First-principles data

As measured, SnS (alpha) has a bulk modulus of 36.6 GPa. With vdW-DF2, we obtain for NaCl-type tin(II) sulfide a bulk modulus of 47 GPa.
With r2SCAN+D4, we obtain for GaB7N8 (Imm2) (at 1.5 GPa) a hole mass (harmonic mean over directions) of 0.789 m_e.
Calculations on cubic perovskite rubidium lead triiodide (on the lattice of CsPbI3) with r2SCAN yield a hole mass (harmonic mean over directions) of 0.155 m_e.
With optB88-vdW, we obtain for AgAuS (Cmcm, No. 63) (remark: doubtful: it relaxed to a cell whose proportions differ from the given one's by over 8%; without LO-TO splitting) a highest zone-center phonon of 258 cm-1.
Calculations on zirconium(IV) selenide (P3̄m1, No. 164) with PBE+D3(BJ) yield a volume of 24.3 Å³/atom.
With PBEsol, we obtain for TlIn (R3̄m, No. 166) a density of 9.933 g/cm³, a mean distance to the nearest neighbour of 3.353 Å, a lattice constant a of 3.356 Å, a lattice constant c of 16.42 Å and a mean distance from the Tl site to its 6 nearest neighbours of 3.353 Å.
With PBE, we obtain for β-disodium disulfide (-0.5% biaxial strain in the (0001) plane) a calculated smallest direct gap of 1.176 eV.
With PBEsol, we obtain for PbRuO₃ (Pm3̄m, No. 221) a density of states within about 0.2 eV of the Fermi level of 0.644 states/eV per atom, a spin polarisation near the Fermi level of -0.87 % and a largest spin moment on one atom of 0.646 μB.
With SevenNet-l3i5 (machine-learned potential), we obtain for CoCu₂Al₃ (Fmm2, No. 42) (remark: without LO-TO splitting) a highest zone-center phonon of 409 cm-1.
With MACE-MPA-0 (machine-learned potential), we obtain for antifluorite dipotassium telluride (-0.5% biaxial strain in the (110) plane) an energy relative to the unstrained cell of 0.200 meV/atom and a mean in-plane stress, positive in tension of -0.137 GPa.
With r2SCAN, we obtain for In₄SbAlN₆ (P3m1, No. 156) (on the lattice of In4GaAlN6) a density of states within about 0.4 eV of the Fermi level of 0.151 states/eV per atom.
With PBE, we obtain for ZnCd₂SSe₂ (Imm2, No. 44) a volume of 26.3 Å³/atom.
With LDA (VWN), we obtain for AsSbSe₂Te (R3m, No. 160) (remark: doubtful: the gap is so narrow that the bands may be inverted) a hole mass (harmonic mean over directions) of 0.135 m_e.
With MACE-MPA-0 (machine-learned potential), we obtain for RuCoNiSi6 (I4mm) a lowest optical phonon at the zone centre (negative if imaginary) of 115.8 cm⁻¹.
Experimentally, CoPd (phase not stated) has an ordered moment of 2 μB (for Co, neutron diffraction). With optB88-vdW, we obtain for CoPd (R3̄m, No. 166) a density of states within about 0.2 eV of the Fermi level of 1.159 states/eV per atom, a mean Fermi velocity of 3.368 10⁵ m/s, a spin polarisation near the Fermi level of -77.07 % and a largest spin moment on one atom of 1.851 μB.
Calculations on quartz (silicon dioxide) (P3₂21, No. 154) (-0.8% biaxial strain in the (0001) plane) with LDA yield an energy relative to the unstrained cell of 0.576 meV/atom and a mean in-plane stress, positive in tension of -0.713 GPa.
With PBE, we obtain for YCr6Ge5Si (Cmcm) a largest spin moment on one atom of 0.000 μB.
Calculations on RbNaGeAs₂ (Ima2, No. 46) with PBE yield a calculated band gap of 0.73 eV.
With LDA, we obtain for Cd2SSe (P3m1) (on the lattice of Hg2SSe) a lowest optical phonon at the zone centre (negative if imaginary) of 38.63 cm⁻¹.
Calculations on Pb₂Sn₂S₃Se (R3m, No. 160) (+1.8% shear strain between [0001] and [1-100]) with r2SCAN yield a calculated smallest direct gap of 0.395 eV.
Calculations on MoVS₃Te (P3m1, No. 156) (+2.4% biaxial strain in the (0001) plane, other dimensions held) with PBE+D3(BJ) (remark: doubtful: the average over energy may be far from the value at the Fermi level itself, and can even change the other way) yield a density of states within about 0.2 eV of the Fermi level of 0.398 states/eV per atom and a spin polarisation near the Fermi level of -59.93 %.
With PBE+D3(BJ), we obtain for ScAuH₂F₂ (R3m, No. 160) a calculated band gap of 0.00 eV.
With PBE+U, we obtain for Sr₂VSi₂O₈ (P4bm, No. 100) a lattice constant a of 8.471 Å and a lattice constant c of 5.106 Å.
Calculations on a 2D form of Sb₂SeTe₂ with PBEsol (remark: without LO-TO splitting) yield a highest zone-center phonon of 186 cm-1.
With PBE, we obtain for a 2D form of SnCuO₂ a density of states at the Fermi level of 0.220 states/eV per atom.
Calculations on LaPtAl₃ (I4mm, No. 107) with rev-vdW-DF2 yield a density of states within about 0.2 eV of the Fermi level of 0.502 states/eV per atom.
With optB86b-vdW, we obtain for TiMoSeTe3 (P3m1) (-4.5% uniaxial strain along [11-20]) a density of states within about 0.2 eV of the Fermi level of 0.345 states/eV per atom.
Calculations on Li₂TaNbO₆ (R3, No. 146) (R3 order with 100% unlike pairs) with MACE-MPA-0 (machine-learned potential) yield a volume of 11.0 Å³/atom.
Experimentally, unstrained MgWO4 (P2/c) has a volume of 11.00 Å³/atom (diffraction). Calculations on huanzalaite (magnesium tungsten oxide) (-0.8% biaxial strain in the (100) plane) with AM05 yield a volume of 11.0 Å³/atom.
With r2SCAN, we obtain for InBP₂ (P6̄m2, No. 187) (on the lattice of GaBP2) a calculated band gap of 0.00 eV.
With r2SCAN+rVV10, we obtain for Sn2GeSi (P-4m2) (+1% biaxial strain in the (001) plane, other dimensions held) an energy relative to the unstrained cell of 2.411 meV/atom and a mean in-plane stress, positive in tension of 1.367 GPa.
Calculations on Zn₂Ta₂CrO₈ (C2/c, No. 15) with PBE+U yield a formation energy of -2.65 eV/atom.